formula  space group  case  experiment  method  remark  calculated smallest direct gap [eV]
rock salt lead monoselenide  Fm-3m, #225  (001) in-plane biaxial strain of -2.4%  unstrained PbSe (rocksalt, Fm-3m): smallest direct gap 0.29 eV (300 K, direct)  GGA-PBE  doubtful: the gap is so narrow that the bands may be crossed or inverted  0.060
B3 zinc monoxide  -  -4.5% strain applied along the [111] axis  unstrained ZnO (zinc blende, F-43m): band gap 3.27 eV  PBEsol+D3(BJ)  -  0.810
LiI  Fm-3m  -  band gap 6.1 eV (NaCl structure)  GW (G0W0@PBE)  -  5.957
villiaumite (sodium fluoride)  -  (001) biaxial strain, ε∥ = +1%, ε⊥ = 0  unstrained NaF (Fm-3m): band gap 11.9 eV  HSE06@PBE  -  8.318
rhombohedral NaNCO  R3m, #160  -  -  PBE0  -  6.921
rock salt magnesium monoxide  -  (111) in-plane biaxial strain of -2.4%  unstrained MgO (magnesia, Fm-3m): band gap 7.8 eV  GW (G0W0@PBE)  -  7.539
fluorite-type SrCl2  Fm-3m  -  band gap 7.5 eV (Cl K and L2)  r2SCAN meta-GGA  -  6.007
cubic strontium dihydride  Fm-3m, #225  -  -  r2SCAN meta-GGA  -  3.328